Calculated properties

With HSE06, we obtain for tetragonal ScMnAsO in P4/nmm (parallel spins) a computed energy gap of 0.0 eV.

Calculations on Sn2SbTeSe3 in C2 with r2SCAN yield a cell volume per atom of 30 Å³ per atom.

With PET-OMAD-S (machine-learned potential), we obtain for cubic AlYZn2 in Fm-3m a cell volume per atom of 18 Å³ per atom.

Calculations on tetragonal Ru2Al3 in I4/mmm with r2SCAN yield a lattice parameter a of 3.078 angstrom, a lattice parameter c of 14.26 angstrom, a mass per unit volume of 6.958 g cm⁻³, an avg. NN distance rNN of 2.540 angstrom, a shortest bond length from Ru to its first coordination sphere of 2.512 angstrom and a longest center-to-vertex distance in the Ru coordination polyhedron of 3.078 angstrom.

Calculations on orthorhombic Ba4SrCdN2Bi2 in Cmmm with SevenNet-0 (machine-learned potential) yield a Voigt–Reuss–Hill shear modulus of 18.53 GPa, an E_Hill of 48.23 GPa, a Poisson's ratio (Hill) of 0.301, a longitudinal sound speed in the polycrystalline material of 3.236 km/s, a transverse sound velocity vt of the polycrystalline aggregate of 1.725 km/s and a ΘD (elastic) of 181.0 K.

Calculations on cyclododecasulfur (S) ((001) in-plane biaxial strain of +3%) with r2SCAN+D3(BJ) yield a lattice parameter a of 4.767 angstrom, a lattice constant b of 9.383 angstrom, a mass per unit volume of 1.986 g cm⁻³, an avg. NN distance rNN of 2.051 angstrom, a shortest bond length from S to its first coordination sphere of 2.050 angstrom and a longest center-to-vertex distance in the S coordination polyhedron of 2.054 angstrom. Measurements on S (Pnnm) find a = 4.725, b = 9.104, c = 14.532 Å (diffraction, on the paper's own axes). Measurements on unstrained S (S12 (orthorhombic), Pnnm) find a density of 2.036 g/cm³.

Calculations on cubic Pd6Cu2B in Fm-3m ((001) in-plane biaxial strain of +3%) with r2SCAN+rVV10 yield a DOS within ~0.2 eV of EF of 0.466 states/eV per atom.

With HSE06+D3, we obtain for triclinic C16H8N2 in P-1 (at 1.5 GPa) a longest center-to-vertex distance in the N coordination polyhedron of 1.156 angstrom and a volumetric change of -9.736 %.

Calculations on trigonal ordered Cs0.5Li0.5Te0.5Se0.5 in P3m1 with PET-OMat-S (machine-learned potential) yield a wavenumber of the lowest-lying optical phonon at the Brillouin zone centre (negative if imaginary) of -60.82 cm⁻¹.

Calculations on K2AlH5 in P4/mmm with LDA yield a Voigt–Reuss–Hill shear modulus of 18.25 GPa, an E_Hill of 44.00 GPa, an elastic modulus C11 of 49.58 GPa, an elastic modulus C12 of 1.69 GPa and an elastic modulus C13 of 13.93 GPa.

Calculations on orthorhombic Sc3InAl2N6 in Amm2 (+2.4% [010] uniaxial strain, lateral dimensions fixed) with HSE06 yield a computed min. direct gap of 1.903 eV, an energy relative to the unstrained structure of 6.002 meV per atom and a uniaxial stress (tension positive) of 7.496 GPa.

Calculations on hexagonal Mg3PN3 in P6_3/mmc (at 3 GPa) with r2SCAN-L yield a computed energy gap of 0.0 eV.

With BEEF-vdW, we obtain for tetragonal LuPt2Ni in P4/mmm a DOS within ~0.2 eV of EF of 0.759 states/eV per atom, a mean carrier speed at the Fermi energy of 3.101 10⁵ m/s, a spin polarisation near the Fermi level of -49.77 %, a Voigt–Reuss–Hill shear modulus of 71.53 GPa, an E_Hill of 185.5 GPa and an elastic modulus C11 of 215.8 GPa.

With PET-MAD-S 1.6+D3(BJ) (machine-learned potential), we obtain for cubic KPN2 in Fd-3m an incompressibility of 185 GPa.

Calculations on orthorhombic C10H6As4Te4 in Fmmm with r2SCAN+D3(BJ)-ATM yield a computed min. direct gap of 0.627 eV.

With HSE06, we obtain for tetragonal SrLi2S2 in I4_1/amd a cell volume per atom of 23 Å³ per atom.

Calculations on LuSeO3F in P-1 (-1.5% biaxial strain in the (001) plane, other dimensions held) with r2SCAN (remark: doubtful) yield a CBM effective mass of 1.97 m₀.

With r2SCAN+SOC, we obtain for tetragonal CuTl5 in P4/mmm (remark: doubtful: it includes the strain energy of another functional's geometry) a ΔEf of 0.1 eV atom⁻¹.

With LAK, we obtain for hexagonal GaPO4 in P6_222 (remark: doubtful) a direction-averaged hole mass mh (harmonic mean) of 3.373 m₀.

Calculations on rhombohedral ordered Mg0.5Zn0.5NbPt2 in R-3m with HSE06 yield a computed energy gap of 0.0 eV.

With HSE06+BSE, we obtain for LaAlTa2O8 in P2 (remark: doubtful) an exciton binding energy (lowest direct state) of 0.799 eV, an E_opt (first bright exciton) of 4.725 eV, a strong optical absorption onset E_onset at 10 μm⁻¹ of 4.739 eV, a power reflection coefficient at 589 nm of 14.11 % and a refractive index n (λ = 589 nm) of 2.203.

Calculations on hexagonal Y3CoAl3Si2 in P-62m with SevenNet-0 (machine-learned potential) yield an incompressibility of 86 GPa.

With MACE-MPA-0 (machine-learned potential), we obtain for rhombohedral TaNb2W4Ti in R-3m a ΔEf of -0.1 eV atom⁻¹.

Calculations on monoclinic CrAu4 in C2/m with r2SCAN (remark: doubtful: it includes the strain energy of another functional's geometry) yield a ΔEf of -0.1 eV atom⁻¹.

Calculations on tetragonal FePt2Zn in P4/mmm ((001) in-plane biaxial strain of +2.4%) with PBEsol (remark: doubtful) yield a magnetocrystalline anisotropy energy (positive for an easy axis) of -0.214 meV per atom and a MCA energy density (+ easy axis, − easy plane) of -2.453 MJ/m³.

Calculations on tetragonal Hf2NiRh in P4/mmm with PBEsol yield a wavenumber of the lowest-lying optical phonon at the Brillouin zone centre (negative if imaginary) of 79.95 cm⁻¹.

With r2SCAN, we obtain for hexagonal Sr3Pd in P6_322 a mass per unit volume of 3.540 g cm⁻³, an avg. NN distance rNN of 3.043 angstrom, a lattice parameter a of 7.458 angstrom, a lattice parameter c of 7.192 angstrom and an average distance from the Pd site to its 6 nearest neighbors of 3.043 angstrom.

Calculations on triclinic ordered ZnSn0.5Ge0.5As0.5Sb1.5 in P1 (at 0.5 GPa) with CHGNet 0.3.0 (machine-learned potential) yield a cell volume per atom of 29 Å³ per atom.

Calculations on trigonal GaAl2Bi3 in P3m1 (at the lattice parameters of GaAl2Sb3) with LDA yield a computed energy gap of 0.0 eV.

With HSE06, we obtain for trigonal VCrGaC in P3m1 (P3m1 ordered phase, 33% dissimilar pairs) (remark: doubtful: it includes the strain energy of another functional's geometry) an energy per atom referenced to the P63mc atomic arrangement of 1.941 meV per atom.

With PBEsol, we obtain for Mg2Cd5Se2Te5 in R3m a computed energy gap of 0.4 eV.

With PBEsol, we obtain for cubic Be4RuGe in F-43m a ΔEf of -0.2 eV atom⁻¹.